Computed values

ScAlSb2S6 (R3m) / DD-r2SCANH / theoretical smallest direct gap 1.713 eV
In2GaP3 (I-4m2), -2.25% biaxial strain in the (001) plane / HSE / theoretical smallest direct gap 1.708 eV
trigonal Be4Zn4S7Se (P3m1) / r2SCAN-L / theoretical smallest direct gap 3.266 eV
cubic Ra2HgSeO6 (Fm-3m) / HSE (remark: doubtful) / theoretical smallest direct gap 0.229 eV
tetragonal AgGaS2, +2.4% uniaxial strain along [110], other dimensions held / GGA-PBEsol / theoretical smallest direct gap 0.865 eV [experiment: unstrained AgGaS2 (I-42d): band gap = 2.7 eV (300 K, thermal gap)]
trigonal ScInAlN3 (P3m1), at 2 GPa / HSE / theoretical smallest direct gap 3.506 eV
triclinic Ba2Te2SeS (P1), -1.2% biaxial strain in the (001) plane / HSE / theoretical smallest direct gap 1.573 eV / energy relative to the unstrained cell 1.752 meV/atom / mean in-plane stress, positive in tension -0.643 GPa
MgCN2 (R-3m), -1% biaxial strain in the (0001) plane / Hartree-Fock / theoretical smallest direct gap 12.97 eV
tetragonal Li2InGaO4 (I-4), at 3 GPa / B3PW91 / theoretical smallest direct gap 4.266 eV
tetragonal CsAgPo (P4/nmm), +3% biaxial strain in the (001) plane / HSE / theoretical smallest direct gap 1.098 eV
rhombohedral PbBrI (R-3m), +1% biaxial strain in the (0001) plane / HSE12s / theoretical smallest direct gap 2.943 eV
BAl6Sb6As (R3m) / r2SCAN+SOC (remark: doubtful: the gap is so narrow that the bands may be crossed or inverted) / theoretical smallest direct gap 0.077 eV
TiAuGa (F-43m), -1.2% biaxial strain in the (001) plane / HSE / theoretical smallest direct gap 1.278 eV
Ge2SSe3 (C2) / PBEsol0 / theoretical smallest direct gap 3.615 eV
orthorhombic Au2ZnSiS4 (Pmn21) / HISS / theoretical smallest direct gap 2.958 eV
Pb4SnS3Se2 (I4mm) / HSE / theoretical smallest direct gap 0.314 eV
tetragonal Li2MgCdSb2 (P-4m2) / DD-r2SCANH / theoretical smallest direct gap 1.770 eV
rhombohedral Tl2CdPbBr6 (R3), on the lattice of Tl2SrPbBr6 / MS0 / theoretical smallest direct gap 2.825 eV
tetragonal YNbO4 (I41/amd) / HSE / theoretical smallest direct gap 5.767 eV / energy relative to the I41/a structure 93.05 meV/atom [experiment: YNbO4 (monoclinic fergusonite, C2/c): band gap = 4.55 eV (powder, UV-vis diffuse reflectance)]
rhombohedral TiZrSnSe6 (R3) / HSE / theoretical smallest direct gap 1.041 eV
Ge2S3Se (P-3m1) / vdW-DF3-opt2 / theoretical smallest direct gap 0.435 eV
tungstenite (WS2) (P63/mmc), +3.38% shear strain between [11-20] and [0001] / HSE06+D3 / theoretical smallest direct gap 2.324 eV / energy relative to the unstrained cell 0.729 meV/atom / shear stress 0.371 GPa [experiment: unstrained WS2 (P63/mmc): smallest direct gap = 1.97 eV (spectroscopic ellipsometry)]
Ga2Al3As5 (R3m) / HSE / theoretical smallest direct gap 1.984 eV
Fr2NbSeCl5 (I4mm), +1.5% uniaxial strain along [001] / r2SCANh / theoretical smallest direct gap 2.692 eV